DFT results

Np-Rh-Sn compound Np2Rh2Sn (P4/mbm), ε_[001] = +1%, uniaxial by r²SCAN => net magnetic moment μ 1.44 μB/atom
Ca2N (R-3m) by HSE06+D3(BJ) => atomic volume 22.6 Å³ per atom [observed: volume 24.02 Å³/atom (298 K, diffraction)]
vanadium indium oxide (VIn3O6) (R3), AFM stacking of FM (10-11) layers by HSE06 => largest atomic spin magnetic moment 1.843 μB
Sr-Zn-Ga compound SrZn3Ga (I4mm), (110) plane strained biaxially by +0.75% by r²SCAN => (110) out-of-plane strain -0.664 %